Computed values

Crystal; Space group; Theory; Calculated energy gap [eV]; experimental value
La2Ag2O2TeS; P4mm; HSE06 hybrid DFT; 1.97; -
CsPN2; C2/c; HSE06 hybrid DFT; 4.71; -
Nb2RuPtSn2; I-42d; HSE06 hybrid DFT; 1.15; -
LaAuS2; P21/m; r2SCAN+rVV10; 1.27; -
Ba3O2S; P-3m1; HSE06 hybrid DFT; 2.97; -
V(PO4)Cl; C2/c; HSE06 hybrid DFT; 2.66; -
CuAsO3; R-3; HSE06 hybrid DFT; 0.82; -
AgF; P63/mmc; HSE06 hybrid DFT; 1.51; AgF (Fm-3m): band gap = 2.8 eV (4.8 K)
Sr4V3O10; Immm; HSE06 hybrid DFT; 0.00; -
Lu2Cu2O5; Pna21; HSE06 hybrid DFT; 3.63; -
SrFeIO6; P312; HSE06 hybrid DFT; 3.41; -
C6H9ClCuN2O4; P-1; r2SCAN+rVV10; 1.64; -
TlMgF3 fluoroperovskite; -; HSE06 hybrid DFT; 5.24; -
(H3O)Fe(H5O2)F5·2H2O; Pc; HSE06 hybrid DFT; 5.19; -
MgCrN2; Pna21; HSE06 hybrid DFT; 0.77; -
Gd3Os2O10; P-1; HSE06 hybrid DFT; 0.19; -
Sr4CaSe5; I4/mmm; HSE06 hybrid DFT; 3.03; -
CaPtTeO6; P312; HSE06 hybrid DFT; 4.09; -
Ta5Mn4Co; P4/mmm; r2SCAN meta-GGA; 0.00; -
Rb3Mn2Br5Cl2; I4/mmm; HSE06 hybrid DFT; 4.62; -
Y2NpPuO8; Pmmm; HSE06 hybrid DFT; 1.63; -
Ce10S19; P42/n; HSE06 hybrid DFT; 1.21; -
Ti4NbAu3; P4/mmm; r2SCAN meta-GGA; 0.00; -
NiAl2O4; Cm; HSE06 hybrid DFT; 3.99; NiAl2O4 (spinel, Fd-3m): optical gap = 3.34 eV (ceramic, 298 K, direct-transition plot, UV-Vis absorption)
Ag5CuF8; I-4; r2SCAN meta-GGA; 0.42; -
Ga4Se3S; P63mc; HSE06 hybrid DFT; 1.98; -
PdSnS; Pca21; HSE06 hybrid DFT; 0.36; -
RbLiY2O4; Cmcm; HSE06 hybrid DFT; 5.15; -
Zr7O11N2; P1; r2SCAN meta-GGA; 3.64; -
ilmenite KSbO3; -; HSE06 hybrid DFT; 4.64; -
Y3Rh7Pd2; R-3m; r2SCAN meta-GGA; 0.00; -
La6AuIn5; Immm; r2SCAN meta-GGA; 0.00; -